TlBi2O4I in No. 123 was studied in vdW-DF-cx, where its V/N equals 18 A^3/atom. Within r²SCAN, CsGaTe2 in Immm is found to have a V/N of 44 A^3/atom. In the lab, CsGaTe2 (C2/c) shows a volume of 38.40 Å³/atom (diffraction). Sc2Zr11Al3 in No. 139 was studied in r²SCAN, where its V/N equals 22 A^3/atom. Within r²SCAN, La2Zn15Ga2 in No. 166 is found to have a V/N of 16 A^3/atom. Within r²SCAN, PaOs4B4 in No. 86 is found to have a V/N of 13 A^3/atom. Within r²SCAN, EuB8O7N4 in No. 1 is found to have a V/N of 11 A^3/atom. Within r²SCAN, Dy3ScS6 in R-3 is found to have a V/N of 25 A^3/atom. L10 VRh was studied in PBE, where its V/N equals 14 A^3/atom. In the lab, it shows a volume of 13.58 Å³/atom (diffraction).